Task: estimate the optB86b-vdW result for GeBi2Se4 [#166] (P = 0.5 GPa).
Answer: theoretical direct band gap 0.278 eV

Q: What does r2SCAN+rVV10 give for SeS [#1] (+3% (010) biaxial strain, out-of-plane dimension fixed) (remark: doubtful: it relaxed to a cell whose proportions differ from the given one's by over 8%)?
A: The theoretical direct band gap is 1.499 eV.

Q: What does DD-r2SCANH give for zinc blende CuBr (P = 0.5 GPa)?
A: The theoretical direct band gap is 1.723 eV.
When CuBr (zinc blende, F-43m) at ambient pressure is measured, the band gap is 3.07 eV (0 K, direct).

Q: What does DD-RSH-CAM+SOC give for SrPbCl4 (strontium lead chloride) [#123]?
A: The theoretical direct band gap is 5.859 eV.

Task: estimate the r2SCAN result for Cd4SSe2Te [#121].
Answer: theoretical direct band gap 1.093 eV

Q: What does DD-PBE0 give for Na3WO3F3 [#146]?
A: The theoretical direct band gap is 8.734 eV.

Task: estimate the rMGGAC result for Ge3P4 [P63/m] (remark: doubtful: the gap is so narrow that the bands may be crossed or inverted).
Answer: theoretical direct band gap 0.082 eV

Task: estimate the r2SCAN+SOC result for K2AcSbS4 [P2/m].
Answer: theoretical direct band gap 1.888 eV

Task: estimate the HSE06@PBE result for SrAs2O6 [P-31m].
Answer: theoretical direct band gap 5.584 eV

Task: estimate the HSE03 result for MgSiF6 [#148].
Answer: theoretical direct band gap 9.830 eV, shear modulus (VRH average) 39.52 GPa, Young's modulus E in the Hill approximation 80.19 GPa, elastic stiffness c11 72.95 GPa, elastic stiffness c12 -24.07 GPa and elastic stiffness c13 18.99 GPa

Q: What does HSE06 give for Cd2Hg3STe4 [#8] (-1.6% [010] uniaxial strain)?
A: The theoretical direct band gap is 0.317 eV.

Task: estimate the vdW-DF-cx result for MgOF [#12].
Answer: theoretical direct band gap 3.620 eV

Task: estimate the LDA result for Mg6TiO8 [Fm-3m] (-1.5% uniaxial strain along [001]).
Answer: theoretical direct band gap 3.710 eV

Task: estimate the DD-r2SCANH result for SrBaO4 (strontium barium oxide) [#12].
Answer: theoretical direct band gap 5.679 eV

Q: What does WC give for Tl3TaS4 [I-43m]?
A: The theoretical direct band gap is 2.364 eV.
Measurements on it find a band gap of 2.6 eV.

Task: estimate the HSEsol result for MgCdO2 [Pmmn] (on the lattice of MgZnO2).
Answer: theoretical direct band gap 4.128 eV

Q: What does evGW0@r2SCAN give for KSeO2F [#11] (+1.6% [100] uniaxial strain)?
A: The theoretical direct band gap is 7.595 eV.

Task: estimate the SCAN0 result for Si2CN4 [Aea2].
Answer: theoretical direct band gap 6.919 eV

Task: estimate the HSE06 result for GaAl3N4 [C2/m] (-1% biaxial strain in the (001) plane).
Answer: theoretical direct band gap 5.206 eV
In the lab, GaAl3N4 (alloy, P63mc) shows a band gap of 5.2 eV (film, doped, 295 K, photoluminescence).

Task: estimate the WC result for Ga3AlAs4 (gallium aluminum arsenide) [#115].
Answer: theoretical direct band gap 0.750 eV
Experimentally, Ga0.75Al0.25As (alloy, F-43m) has a band gap of 1.81 eV (film, 300 K, direct, reflectivity).

Q: What does PBEsol give for GaAl2P3 [P3m1]?
A: The theoretical direct band gap is 2.025 eV.

Q: What does HSE06 give for CuAgGeS2Te [Cm] (+3% biaxial strain in the (010) plane, other dimensions held)?
A: The theoretical direct band gap is 1.061 eV.

Q: What does GW (G₀W₀@PBE) give for MgHgS2 (magnesium mercury sulfide) [#115] (P = 1 GPa)?
A: The theoretical direct band gap is 2.091 eV.

Task: estimate the HSE06 result for Sr6ZrO8 (strontium zirconium oxide) [#225] (P = 8 GPa).
Answer: theoretical direct band gap 5.472 eV

Task: estimate the HSE06 result for Ba3MoO6 (barium molybdenum oxide) [#12] (biaxially strained by +1% in the (010) plane).
Answer: theoretical direct band gap 3.678 eV

Q: What does HSE06 give for BeZnSi2As4 [#82]?
A: The theoretical direct band gap is 1.773 eV and the hole effective mass m_h* harmonically averaged over directions is 0.224 mₑ.

Task: estimate the PBE0-1/3 result for BiSb3Se6 [#6].
Answer: theoretical direct band gap 1.203 eV

Q: What does GW (G₀W₀@r2SCAN) give for BaGeP2 [#122]?
A: The theoretical direct band gap is 1.462 eV.

Task: estimate the HSE06+D3(BJ) result for InTe (indium telluride) [#166].
Answer: theoretical direct band gap 0.921 eV
Experimentally, InTe (tetragonal TlSe-type, I4/mcm) has a band gap of 0.4 eV (77 K, scanning tunnelling spectroscopy).

Task: estimate the TPSSh result for B2NP [P-4m2] (at 2 GPa).
Answer: theoretical direct band gap 1.095 eV

Q: What does HSE06 give for Au2GeSiS4 [#42] (using the Ag2GeSiS4 cell parameters)?
A: The theoretical direct band gap is 1.917 eV.

Q: What does DD-RSH-CAM give for HfTi2GeO8 [Cmmm]?
A: The theoretical direct band gap is 4.405 eV.